Calculated properties

[PET-MAD-S 1.6 (machine-learned potential)] W3Ge2Si4 (C2/m) (remark: without LO-TO splitting): top optical phonon = 410 cm⁻¹
[PET-OMat-S (machine-learned potential)] Si3C2Ge (C2221) (remark: without LO-TO splitting): top optical phonon = 710 cm⁻¹
[PET-MAD-S 1.6+D3(BJ) (machine-learned potential)] Al2CS (R3m, no. 160) (remark: without LO-TO splitting): top optical phonon = 751 cm⁻¹
[SevenNet-l3i5 (machine-learned potential)] MoTiN2 (P-3m1, no. 164) (remark: without LO-TO splitting): top optical phonon = 571 cm⁻¹
[PBE+D3(BJ)] MnS2 (P-1) (remark: without LO-TO splitting): top optical phonon = 507 cm⁻¹ [experiment: MnS2 (pyrite, Pa-3): highest zone-centre phonon 480 cm⁻¹ (powder, Raman scattering in diamond anvil cell)]
[DFT (PBEsol)] Y2Sc3N5 (Immm) (remark: without LO-TO splitting): top optical phonon = 625 cm⁻¹
[EAM (force field)] ordered TaW0.5Mo0.5 (Immm, no. 71) (remark: without LO-TO splitting): top optical phonon = 215 cm⁻¹
[DFT (PBEsol)] ordered Sc0.6In0.4N (C2/m, no. 12) (remark: without LO-TO splitting): top optical phonon = 579 cm⁻¹